Calculated properties

Fe1 Si1 [P63/mmc], initially wurtzite by vdW-DF (remark: doubtful) => E_f 0.31 eV/atom [lab value: Fe1 Si1 (P213): formation enthalpy -80.3 kJ/mol, or -0.416 eV/atom (298 K)]
ordered AlTe0.5Se0.5 [R3m] by PBE+D3(BJ) (remark: doubtful) => low-frequency dielectric constant 9.5
Pb4SSe3 [P-6m2] by DFT-r2SCAN => volumetric mass density 6.485 g cm⁻³, mean nearest-neighbour (NN) spacing 2.964 Å, lattice parameter a 5.134 Å, lattice parameter c 12.32 Å, mean bond length between the Pb site and its 4 nearest neighbours 2.984 Å
WMoN2 [P3m1] by DFT-PBEsol => E_f -0.52 eV/atom
Mo1 Re1 Te4 [C2/m] by r2SCAN+rVV10 => density of electronic states g(E) within roughly 0.4 eV on either side of the Fermi level 0.358 states/eV per atom
Na3PS4 [I-43m], +3% uniaxial strain along [111] by DFT-PBEsol => strain energy per atom 0.258 meV/atom, axial stress under uniaxial loading (tensile positive) 0.241 GPa
ordered Ba0.5Sr0.5Zr0.5Ti0.5O3 [I-4] by DFT-PBEsol => lattice parameter a 5.700 Å, lattice parameter c 8.117 Å, volumetric mass density 5.793 g cm⁻³, mean nearest-neighbour (NN) spacing 2.131 Å
ordered MgGe0.5Si0.5N2 [Pc], under uniaxial strain of -1.5% in the [010] direction by DFT-PBE => maximum distance from Mg to its first-shell neighbors 2.123 Å, mean lateral strain ε_lat 0.396 %
Co12 P7 Ti2 [P-6] by DFT-PBE => E_f -0.73 eV/atom
SrCd3F8 [Pm-3m] by HSE06@PBE => calculated electronic band gap 5.56 eV
NbN [I41md] by PET-OMAD-S (machine-learned potential) => atomic volume 10.7 Å3/atom [lab value: NbN (Fm-3m): volume 10.50 Å³/atom (diffraction)]
Cr1 N2 Zr1 [P4/mmm] by DFT-r2SCAN => density of electronic states g(E) within roughly 0.2 eV on either side of the Fermi level 0.319 states/eV per atom, average band velocity magnitude at EF 6.089 10⁵ m/s, spin polarization near the Fermi level 36.21 %, highest spin moment of any atom 3.038 μ_B
Bi1 O3 Sc1 [P3m1] by rSCAN (remark: doubtful: it includes the strain energy of another functional's geometry) => E_f -2.40 eV/atom
ordered Sn0.5Si0.5O2 [Cmmm] by DFT (LDA) => CBM effective mass 0.27 mₑ
ZrMoN2 [P-3m1] by PET-OMAD-S (machine-learned potential) => Voigt–Reuss–Hill shear modulus 183.5 GPa, Hill Young's modulus EH 452.3 GPa, second-order elastic constant C11 455.4 GPa, second-order elastic constant C12 134.7 GPa, second-order elastic constant C13 192.0 GPa, second-order elastic constant C33 639.5 GPa
ScGa2AlO6 [R3] by r2SCAN+rVV10 => harmonic mean of the directional hole effective masses 1.931 mₑ
Ag1 Al1 S1 Se1 [R3m] by r2SCAN+D3(BJ) (remark: doubtful: the gap is so narrow that the bands may be inverted) => CBM effective mass 0.13 mₑ
VMo3S6Se2 [Pm], on the lattice of TaMo3S6Se2 by PBE+D3(BJ) => mean nearest-neighbour (NN) spacing 2.404 Å, mean bond length between the V site and its 6 nearest neighbours 2.394 Å
K4 Mn3 O6 [P-1] by DFT-r2SCAN => net magnetization 0.00 μB per atom
Sr2HfSiO6 [Fm-3m] by DFT (LDA) (remark: doubtful) => harmonic mean of the directional hole effective masses 1.109 mₑ
Cd4S3Se [R3m] by DFT-PBE => atomic volume 27.0 Å3/atom
B2 Lu2 Mn3 P4 [Cmmm] by DFT-PBE => E_f -0.53 eV/atom
ordered MgGe0.5Sn0.5O3 [R3] by DFT-PBE (remark: doubtful: it includes the strain energy of another functional's geometry) => E_f -1.94 eV/atom
Ge1 N2 Ti1 [R-3m], 15 GPa by DFT-PBEsol => calculated electronic band gap 0.00 eV